Calculations on tetragonal bismuth orthoniobate (I4₁/a, tetragonal) with HSE06 hybrid DFT yield a calculated smallest valence-to-conduction band separation at the same k-point of 4.24 eV. In experiments on BiNbO4 (P-1), the band gap is 3.36 eV (powder, diffuse reflectance).
With rev-vdW-DF2, we obtain for rhombohedral CCl₂GaY (R3m, rhombohedral) a heat of formation of -1.1 eV per atom.